Computed values

formula & space group & case & method & remark & computed band gap [eV] & measured \\
\hline
MgPbS2 & R3m, no. 160 & under 6 GPa pressure & TPSS & - & 0.9 & - \\
CdHgS4Zn2 & P3m1, no. 156 & +2.4% equibiaxial strain in (0001) & GW (G0W0@PBE) & - & 1.4 & - \\
Hf2ZrTiO8 & Cmmm & +2.4% biaxial strain in the (010) plane, other dimensions held & HSEsol & - & 4.0 & - \\
Sn3GeO8 & P2 & - & HSE06@PBE & - & 3.0 & - \\
Cr2P4TaW & Amm2, no. 38 & under 6 GPa pressure & r2SCAN & - & 0.0 & - \\
As3Ga5P2 & Imm2, no. 44 & +2% uniaxial deformation along [010] & HSE06@PBE & - & 1.7 & unstrained GaAs0.6P0.4 (alloy, F-43m): band gap 1.91 eV (300 K) \\
Al2AsGaP2 & Imm2, no. 44 & +1.5% shear, axes [001] and [100] & PBEsol & - & 1.3 & - \\
BrPRb4 & P-6m2, no. 187 & - & LDA & - & 0.0 & - \\
C2N3Ti5 & R-3m, no. 166 & - & SCAN & - & 0.0 & - \\
Hg3SSeTe & P3m1, no. 156 & +0.8% equibiaxial strain in (0001) & PBE0 & doubtful: the k-mesh, or the interpolation on it, may be too coarse & 0.7 & - \\
PbGeP2 & P3m1 & -3.6% biaxial strain in the (0001) plane, other dimensions held & PBE0 & doubtful: the step to a band edge, which was taken from another method's bands, may not hold here & 0.8 & - \\
O2Zr & P4_2/nmc, no. 137 & -2.4% uniaxial deformation along [001] & GW (G0W0@PBE) & - & 5.2 & unstrained O2Zr (tetragonal, P42/nmc): band gap 5.8 eV \\
IrCuAl2 & P4mm & - & PBEsol & - & 0.0 & - \\
Mo2Si4TiZr & Pmm2, no. 25 & +1% uniaxial deformation along [001] & PBEsol & - & 0.0 & - \\
cubic diamond (C) & - & under 12 GPa pressure & WC & - & 4.1 & C (diamond, Fd-3m) at ambient pressure: band gap 5.5 eV (300 K) \\
AlO6Y3 & Cm, no. 8 & +1.2% equibiaxial strain in (001) & PBEsol & - & 3.6 & - \\
GeO8Si2Sn & C2, no. 5 & -1.6% uniaxial deformation along [100] & HSE06@PBE & - & 5.3 & - \\
AlTi3 & P6_3/mmc, no. 194 & - & LAK & - & 0.0 & band gap 0 eV (metallic, no gap) \\
GaLaO3 & Imma, no. 74 & -2.4% (010) biaxial strain, out-of-plane dimension fixed & PBEsol & - & 3.8 & unstrained GaLaO3 (orthorhombic perovskite, Pnma): band gap 4.4 eV \\
HfO4Ti & I-4m2, no. 119 & -1.6% equibiaxial strain in (001) & mBJ & - & 3.4 & HfO4Ti (orthorhombic, Pbcn): optical gap 3.42 eV (film, annealed, indirect allowed transition, XPS Hf:Ti 0.38:0.62, optical absorption) \\
HfO4Zr & Pmmn, no. 59 & +0.8% equibiaxial strain in (001) & HSE06@PBE & - & 6.1 & - \\
NbO4Y & I4_1md, no. 109 & - & PBE & - & 2.8 & NbO4Y (monoclinic fergusonite, C2/c): band gap 4.55 eV (powder, UV-vis diffuse reflectance) \\
alpha-N4Si3 & - & - & GLLB-SC & - & 7.5 & optical gap 5.6 eV (powder, diffuse reflectance edge) \\
CoMnNiPd & Pmm2, no. 25 & +2.25% equibiaxial strain in (100) & revPBE & - & 0.0 & - \\